1. rock-salt ScAs in Fm-3m, neutral As interstitial, 32-atom cell, As-rich: SevenNet-0 (machine-learned potential) defect formation energy 1.84 eV
2. In4Ga4SSe7 in P3m1: MACE-MPA-0+D3(BJ) (machine-learned potential) shear modulus (Hill average) 18.23 GPa, Young's modulus (Hill average) 46.26 GPa, elastic constant C11 77.24 GPa, elastic constant C12 28.31 GPa, elastic constant C13 12.18 GPa, elastic constant C33 51.23 GPa
3. GaInTe4Zn in I-4, #82: DFT (PBEsol) transverse speed of sound in a polycrystal 1.793 km/s, elastic Debye temperature 188.8 K
4. GeMgMn in P4/nmm, #129, (001) surface plane, slab thickness = 19.3 Å: DFT (PBEsol) (remark: doubtful) spin polarisation near the Fermi level -22.55 %
5. VIr3 in Pm-3m, neutral Ir-on-V antisite, 32-atom cell: r2SCAN meta-GGA density of states within about 0.4 eV of the Fermi level 0.674 states/eV per atom
6. AlIn2N3 in Cmc21, #36: PBE0 calculated widest gap near the Fermi level 2.308 eV, calculated gap between filled and empty levels 2.308 eV
7. CdI2-type NiTe2, (10-11) surface plane, slab thickness = 11.1 Å: DFT-LDA density of states within about 0.2 eV of the Fermi level 0.519 states/eV per atom
8. ilmenite-type MnNiO3: DFT (PBE) (remark: not the ground state) lattice constant a 4.959 Å, lattice constant c 13.66 Å, density 5.533 g/cm³, mean distance to the nearest neighbour 1.936 Å, mean distance from Ni to its 6 nearest neighbours 2.059 Å; vs observed: a = 4.901 Å (ilmenite, 298 K)
9. CaS2Se2Sn3 in P4/mmm, #123: DFT (PBE) volume 26.0 Å³/atom
10. zinc-blende AsGa, (110) surface plane, slab thickness = 14.2 Å: DFT (PBE) surface energy 0.57 J/m2; vs observed: surface energy = 0.86 J/m² (zinc-blende, (110) face)
11. alpha-quartz GeO2 in P3221: r2SCAN meta-GGA volume 13.6 Å³/atom; vs observed: volume = 13.53 Å³/atom (diffraction)
12. CoO6Ta2 in P42/mnm, #136, (001) surface plane, slab thickness = 18.0 Å: HSE06 hybrid DFT ionization energy 7.35 eV
13. In4GaP5 in R3m, (11-20) surface, 8.2 Å film: DFT (PBEsol) electron affinity 4.00 eV
14. Br2Na4O in I4/mmm, #139, (001) surface plane, slab thickness = 7.3 Å: PET-OMAD-S (machine-learned potential) surface energy 0.17 J/m2
15. AlAs2B, (11-20)-oriented film, thickness ≈ 9 Å, indexed as {110} in the underlying cubic cell, Sb substituted for the outermost As: HSE06 hybrid DFT calculated smallest direct gap 1.424 eV
16. Ni3Sn in P63/mmc, #194, (0001) surface plane, slab thickness = 10.5 Å: DFT (PBEsol) work function 4.81 eV
17. HfTiO4 in Pmn21, (100) surface, 7.8 Å film: HSEsol calculated band gap 5.48 eV; vs observed: HfTiO4 (orthorhombic, Pbcn): optical gap = 3.42 eV (film, annealed, indirect allowed transition, XPS Hf:Ti 0.38:0.62, optical absorption)
18. ordered InSb0.5P0.5 in P-4m2, #115: revPBE+D3(BJ) bulk modulus 53 GPa
19. CaCl4Mg in P2/m, #10, 2D slab, 2L: PBE+D3(BJ) cleavage energy 0.19 J/m2
20. AgCu5Sn2 in Pmm2, #25, point defect Ga(Sn) (site 1 of 2), 25% Ga-doped: DFT-LDA density of states within about 0.4 eV of the Fermi level 0.271 states/eV per atom
21. rock-salt InN in Fm-3m, #225: DFT (PBE) (remark: doubtful: so small a gap may close between the k-points) calculated band gap 0.04 eV; vs observed: InN (P63mc): band gap = 0.7 eV (approximate)
22. Hg6S2Se3Te in P3m1, #156, point defect Cl(S) (site 2 of 2), 1 in every 8 substituted: DFT-LDA lattice constant a 4.302 Å, lattice constant c 20.88 Å, mean distance from the doped site to its 4 nearest neighbours 2.846 Å, change in volume per atom 1.104 %
23. Pb4Pt in Ccce, #68: DFT (PBEsol) lattice constant a 6.691 Å, lattice constant b 12.07 Å, lattice constant c 6.682 Å, density 12.60 g/cm³, mean distance to the nearest neighbour 2.873 Å, shortest distance between two atoms 2.873 Å
24. Zr2CN in R-3m: optB88-vdW (remark: doubtful: it includes the strain energy of another functional's geometry) energy of formation -1.57 eV/atom